ZrMoS4 (space group Cm) / HSE06+D3(BJ) / atomic volume 18.4 Å³ per atom
hexagonal SnS (tin monosulfide) (space group #186) / vdW-DF3-opt2 / atomic volume 26.6 Å³ per atom [experiment: SnS (Pnma): volume = 24.19 Å³/atom (diffraction)]
monoclinic Sr$_3$Ca$_3$Pt$_3$Ag$_2$Au (space group #5), +2.4% biaxial strain in the (100) plane, other dimensions held / HSE / DOS within ~0.4 eV of E$_F$ 0.346 states/eV per atom / strain-induced change in total energy 10.05 meV atom⁻¹ / average in-plane stress (σ$_{xx}$ + σ$_{yy}$)/2 (tensile > 0) 2.334 GPa
rhombohedral palladium aluminum silicide (PdAl$_4$Si) (space group #166) / r²SCAN / theoretical bandgap energy 0.00 eV
tetragonal MgIn$_2$GeN$_4$ (space group #121), -1% biaxial strain in the (100) plane / r²SCAN / strain-induced change in total energy 1.657 meV atom⁻¹ / average in-plane stress (σ$_{xx}$ + σ$_{yy}$)/2 (tensile > 0) -1.976 GPa
tetragonal TiZrCrRu intermetallic (space group #99) / r2SCAN+SOC / DOS within ~0.2 eV of E$_F$ 0.780 states/eV per atom / maximum local spin moment 2.325 μB / largest magnitude of the atomic orbital moment μ$_L$ 0.024 μB
tetragonal YCuOSe (space group #129) / r²SCAN / electron effective mass m* 0.28 m0
rhombohedral SrZnO$_2$ (strontium zinc oxide) (space group #166), +1% biaxial strain in the (10-10) plane / HSE / theoretical bandgap energy 3.82 eV [experiment: SrZnO2 (Pnma): band gap = 3.95 eV (nanostructure, optical absorption edge)]
orthorhombic Sb$_2$ZrO$_5$ (space group #36) / SevenNet-0 (machine-learned potential) / frequency of the lowest Γ-point optical mode (negative values denote imaginary frequencies) 44.32 cm-1
orthorhombic strontium copper yttrium sulfide (SrCuYS$_3$) (space group #63) / GGA-PBEsol / enthalpy of formation -1.77 eV per atom
tetragonal IrCuSn$_4$ intermetallic (space group #123) / GGA-PBEsol (remark: doubtful) / free-carrier plasma energy in the c direction 5.681 eV
rhombohedral Ru$_2$CoAl$_4$ intermetallic (space group #166), -1% uniaxial strain along [11-20] / r²SCAN (remark: without LO-TO splitting) / highest phonon wavenumber at q = 0 (without LO–TO splitting) 360 cm-1
cubic CaYAgGa intermetallic (space group #216) / r²SCAN / atomic volume 23.8 Å³ per atom
tetragonal hafnium iridium boride (HfIr$_2$B$_2$) (space group #139), on the lattice of HfCo2B2 / HSE / theoretical bandgap energy 0.00 eV
tetragonal RuNiCu intermetallic (space group #99), on the lattice of CoNiCu / GGA-PBEsol (remark: without LO-TO splitting) / highest phonon wavenumber at q = 0 (without LO–TO splitting) 347 cm-1
tetragonal mercury zinc lead arsenide (HgZnPb$_2$As$_4$) (space group #82) / r²SCAN / atomic volume 28.3 Å³ per atom
Se (space group P3121) / rev-vdW-DF2 / total energy with respect to the C2/c structure -94.60 meV atom⁻¹
monoclinic MoAs$_2$ (molybdenum diarsenide) (space group #12) / GGA-PBEsol / atomic volume 16.6 Å³ per atom [experiment: MoAs2 (C2): volume = 16.77 Å³/atom (diffraction)]
trigonal Sn$_2$S$_2$SeTe (space group #156), +0.5% uniaxial strain along [1-100] / r2SCAN+D3(BJ) / frequency of the lowest Γ-point optical mode (negative values denote imaginary frequencies) 23.03 cm-1
zinc-blende magnesium selenide (space group #216) / r²SCAN / κ$_l$,avg (300 K) 27.41 W m⁻¹ K⁻¹ / κ$_l$,avg (300 K, no isotope scattering) 30.43 W m⁻¹ K⁻¹
trigonal ZrV$_2$S$_4$Se$_2$ (space group #164) / rVV10 / elastic stiffness c13 17.02 GPa / elastic stiffness c33 42.98 GPa / elastic stiffness c44 13.02 GPa / maximum local spin moment 1.115 μB / Hill-averaged Poisson ratio 0.259
cubic tin indium nitride (Sn$_3$InN) (space group #221) / r²SCAN / atomic volume 22.2 Å³ per atom
cubic NbPtIn intermetallic (space group #216) / r2SCAN-L / directionally averaged hole effective mass (harmonic mean) 0.190 m0
tetragonal zirconium cobalt bismuth antimonide (Zr$_2$Co$_2$BiSb) (space group #115), 1 + 1 superlattice / r2SCAN+SOC / directionally averaged hole effective mass (harmonic mean) 1.196 m0